Computed values

Calculations on Cd2Zn3S2Te3 [R3m] (at 1 GPa) with HSE06 yield an average volume per atom of 27.0 Å3/atom. Calculations on LaAgInGa2 [C2] with SevenNet-0 (machine-learned potential) yield an average volume per atom of 22.9 Å3/atom. With r2SCAN, we obtain for PbGeSi2O8 [Immm] an average volume per atom of 9.7 Å3/atom. With r²SCAN+D3(BJ), we obtain for orthorhombic SiS2 [Ibam] an average volume per atom of 24.1 Å3/atom. Experimentally, it has a volume of 24.65 Å³/atom (diffraction). With rigid-ion Morse (force field), we obtain for SrCaSn2O6 [Amm2] an average volume per atom of 12.7 Å3/atom. Calculations on BaMg3Se4 [P63/mmc] with optB88-vdW yield an average volume per atom of 24.8 Å3/atom. Calculations on Al2WO6 [P-31m] (-1.2% biaxial strain in the (0001) plane) with r2SCAN yield an average volume per atom of 9.2 Å3/atom. Calculations on Ca4Co2NiPtN4 [Fmmm] with HSE06 yield an average volume per atom of 15.1 Å3/atom. With MEAM (force field), we obtain for L12 FePd3 (at 2.5 GPa) an average volume per atom of 14.0 Å3/atom. Calculations on MgY2Te4 [R-3m] with rVV10 yield an average volume per atom of 32.8 Å3/atom. With MACE-MPA-0 (machine-learned potential), we obtain for Cs2LiSb [F-43m] an average volume per atom of 39.4 Å3/atom. Calculations on BaHN [I4mm] with SevenNet-l3i5 (machine-learned potential) yield an average volume per atom of 18.5 Å3/atom. With PBEsol, we obtain for SnAgIn [P4/nmm] an average volume per atom of 22.3 Å3/atom. With LDA, we obtain for In3AlP4 [I-42m] an average volume per atom of 23.5 Å3/atom. Calculations on In2Sc2Zr [I4/mmm] with HSE06 yield an average volume per atom of 23.7 Å3/atom. With Stillinger-Weber (force field), we obtain for Cd3Zn2Se2Te3 [R3m] an average volume per atom of 29.1 Å3/atom. Calculations on Cs2Rb2NaAg3S4 [Fmm2] with PET-OMat-S (machine-learned potential) yield an average volume per atom of 28.3 Å3/atom. Calculations on RbLiTlSb [R3m] with r2SCAN yield an average volume per atom of 34.2 Å3/atom. With r2SCAN, we obtain for Na2LiRhH6 [P-3m1] an average volume per atom of 11.5 Å3/atom. With r²SCAN-L, we obtain for NiSnF6 [R-3] an average volume per atom of 12.7 Å3/atom. In the lab, NiSnF6 (R-3) shows a volume of 13.18 Å³/atom (diffraction). Calculations on La2NiN2 [I4/mmm] with PBEsol yield an average volume per atom of 16.5 Å3/atom. Calculations on hexagonal ZrO with HSE03 yield an average volume per atom of 12.7 Å3/atom. As measured, ZrO (Fm-3m) has a volume of 12.33 Å³/atom (diffraction). With PBEsol, we obtain for InGa2BP4 [R3m] (-0.5% biaxial strain in the (0001) plane) an average volume per atom of 19.0 Å3/atom. Calculations on In2GaAlP3Sb [Cm] (-1% biaxial strain in the (001) plane) with optB88-vdW yield an average volume per atom of 25.6 Å3/atom. With LDA, we obtain for MgIrZn2 [I4/mmm] an average volume per atom of 13.7 Å3/atom. With r2SCAN, we obtain for LaIr3Rh2 [P6/mmm] an average volume per atom of 17.5 Å3/atom. With vdW-DF, we obtain for Mo3B4 [Immm] an average volume per atom of 10.0 Å3/atom. Calculations on In3AlSb4 [P-4m2] with PET-OMat-S (machine-learned potential) yield an average volume per atom of 34.8 Å3/atom. With vdW-DF2, we obtain for In2AsSb [I-42d] an average volume per atom of 36.1 Å3/atom. With PBEsol, we obtain for TaIn3 [I4/mmm] an average volume per atom of 20.3 Å3/atom. Calculations on Cd3HgSe2STe [Cm] with r2SCAN yield an average volume per atom of 29.6 Å3/atom. With r²SCAN+D3(BJ), we obtain for YTlSe3 [R3m] an average volume per atom of 29.2 Å3/atom.